r2SCAN + SOC gives V4Cr3Fe2 [P-3m1] a magnetic anisotropy constant K of 0.17 MJ/m³ and a magnetocrystalline anisotropy energy of 0.013 meV per magnetic atom. r2SCAN meta-GGA gives 1:2 ordered perovskite Nb₂MgCa₃O₉ a mh* (∥ b) of 13 mₑ, a valence-band hole effective mass at an angle of 10° to a of 17 mₑ and a hole effective mass mh* at 10° from the (001) normal of 29 mₑ. r2SCAN meta-GGA predicts that V₄O₉ [Pnma, No. 62] has a Curie temperature of 197 K, a magnetic ordering temperature in the mean-field approximation of 392 K, a θCW of 355 K and an energy width of the spin-wave spectrum of 607 meV. r2SCAN meta-GGA predicts that PdNi₆Cr₂ [C2/m, No. 12] has an EFG Vzz (Cr) of 0.83 ×10²¹ V/m², a Cr-site field-gradient asymmetry parameter of 0.57, a magnitude of the Cr quadrupole coupling constant of 2.99 MHz, a highest Cr NQR frequency of 1.58 MHz, an EFG Vzz (Pd) of -6.34 ×10²¹ V/m² and a Pd-site field-gradient asymmetry parameter of 0.23. r2SCAN+rVV10 predicts that Eu₂SAt₂ [R3̄m, No. 166] has a Eu-projected spin moment magnitude from a calculation with spin-orbit coupling of 6.81 Bohr magnetons and a net spin moment with SOC of 13.97 μB per formula unit. r2SCAN meta-GGA predicts that AlCuSrSe₃ [P2₁/m, No. 11] has a valence-band separation Ev1 − Ev2 of 0.49 eV. r2SCAN meta-GGA predicts that Zn₆CuNi [I4/mmm, No. 139] has a ρλ along the worst axis of 14.5 ×10⁻¹⁶ Ω m². r2SCAN meta-GGA gives Ga₇Ag₂Sr₃ [R3̄m, No. 166] a lightness (L*) of 85, an a* of 0.00, a CIE b* of 4 and a CIELAB chroma C* of 4. r2SCAN+rVV10 gives Ag₂Cs₆Br₃Cl [C2/m, No. 12] a calculated min. direct gap of 2.31 eV. HSE06 hybrid DFT predicts that Na₂GeSe₃ [P2₁/c, No. 14] has a calculated bandgap of 2.68 eV. In the lab, it shows a band gap of 2.6 eV (absorption edge in optical transmission). r2SCAN meta-GGA predicts that Rh₃Co₂La₂B₄ [Fmmm, No. 69] has an average volume per atom of 13.3 Å3/atom. r2SCAN meta-GGA gives ZnNi₄La₂As₃ [P4̄m2, No. 115] an average volume per atom of 16.8 Å3/atom. r2SCAN meta-GGA gives Zn₁₀Co₂Sc [Cmcm, No. 63] a magnitude of the Co quadrupole coupling constant of 26.8 MHz and a highest Co NQR frequency of 5.29 MHz. HSE06 hybrid DFT predicts that NaCuRhF6 [P42nm] has a calculated min. direct gap of 3.21 eV. HSE06 hybrid DFT predicts that moëloite (Pb₆Sb₆S₁₇) has a calculated min. direct gap of 1.58 eV, a calculated Eg^SOC of 1.48 eV and a calculated direct band gap with SOC of 1.48 eV. r2SCAN meta-GGA predicts that GaAu₂Mg₇ [P3m1, No. 156] has a width of the hyperbolic region of 0.00 eV and an average imaginary part of the interband relative permittivity (800–2500 nm) of 38. r2SCAN meta-GGA predicts that GaAg₂Ca₃ [P4/mmm, No. 123] has a distance between the nearest calcium and gallium atoms of 3.17 angstrom and a distance between the nearest calcium and silver atoms of 3.19 angstrom. r2SCAN meta-GGA gives Ni3RhPt3 [R-3] a saturation magnetization of 0.61 T and a spin polarization at the Fermi level of -52 %. r2SCAN meta-GGA gives Cd₂BaLi₂Ge₂ [R3̄m, No. 166] a PDOS(EF) of barium 5d orbitals per eV per atom of Ba of 0.53, a PDOS(EF) of cadmium 4d orbitals per eV per atom of Cd of 0.009, a PDOS(EF) of germanium 4s orbitals per eV per atom of Ge of 0.008 and a PDOS(EF) of germanium 4p orbitals per eV per atom of Ge of 0.30. r2SCAN meta-GGA predicts that Ni₅V₃Ti₄ [Amm2, No. 38] has a N(EF) of 0.99 per eV per atom. HSE06 hybrid DFT predicts that Cs2MnGeCl6 [Fm-3m] has a size of the largest magnetic moment inside any manganese atomic sphere of 4.47 Bohr magnetons. r2SCAN meta-GGA gives Al₂GaLa [Ama2, No. 40] an interband ε2 at 0.5 eV of 37, an interband ε2 at 0.75 eV of 35, an interband ε2 at 1 eV of 40, an interband ε2 at 1.25 eV of 38, an interband ε2 at 1.5 eV of 42 and an interband ε2 at 2 eV of 27. r2SCAN meta-GGA predicts that AlInSr₂O₅ [Cmc2₁, No. 36] has an EFG Vzz (In) of 4.23 ×10²¹ V/m², an In-site field-gradient asymmetry parameter of 0.90, a magnitude of the In quadrupole coupling constant of 78.9 MHz, a highest In NQR frequency of 12.2 MHz, an EFG Vzz (Al) of 2.35 ×10²¹ V/m² and an Al-site field-gradient asymmetry parameter of 0.45. r2SCAN+rVV10 predicts that C₄H₁₂Cu₂F₄N₂O₄ [C2/c, No. 15] has a hull distance of 156 meV per atom, an energy of cohesion of 4.13 eV atom⁻¹ and a mass per unit volume of 2.37 g cm⁻³. r2SCAN meta-GGA predicts that ZnAu₂ [P6₃/mmc, No. 194] has an EFG Vzz (Zn) of 3.45 ×10²¹ V/m², a Zn-site field-gradient asymmetry parameter of 0.00, a magnitude of the Zn quadrupole coupling constant of 10.2 MHz and a highest Zn NQR frequency of 3.05 MHz. r2SCAN meta-GGA predicts that Y2Rh2Cu [Immm] has an average Bader volume per Y atom of 15.4 Å^3, an average Bader volume per Rh atom of 24.1 Å^3 and an average Bader volume per Cu atom of 17.1 Å^3. r2SCAN+U gives MgCoTiP₃O₁₂ [R3c, No. 161] a hole effective mass in the ab plane of 1.8 mₑ and a hole effective mass along c of 13 mₑ. r2SCAN meta-GGA gives Sc3AuO [I4/mcm] a N(EF) of 0.25 per eV per atom. r2SCAN meta-GGA gives RuNiMgSi [F4̄3m, No. 216] a distance between the nearest magnesium and nickel atoms of 2.53 angstrom, a distance between the nearest magnesium and ruthenium atoms of 2.53 angstrom and a distance between the nearest nickel and silicon atoms of 2.53 angstrom. r2SCAN meta-GGA predicts that beta-Ta [P4₂/mnm, No. 136] has a D(EF) with spin-orbit interaction of 0.71 per eV per atom and a cohesive energy including spin-orbit coupling of 7.53 eV atom⁻¹. Measurements on Ta (bcc, Im-3m) find a cohesive energy of 8.1 eV per atom. r2SCAN meta-GGA gives InCu₂Pd₈ [C2/m, No. 12] an In 5p orbital occupancy per atom of 1.9 and a band center ε_5p − EF of occupied In states of -3.68 eV. r2SCAN meta-GGA predicts that Au3Ge2Sb2 [P-1] has a PDOS(EF) of gold 5d orbitals per eV per atom of Au of 0.10, a PDOS(EF) of germanium 4s orbitals per eV per atom of Ge of 0.064, a PDOS(EF) of germanium 4p orbitals per eV per atom of Ge of 0.48, a PDOS(EF) of antimony 5s orbitals per eV per atom of Sb of 0.044 and a PDOS(EF) of antimony 5p orbitals per eV per atom of Sb of 0.45.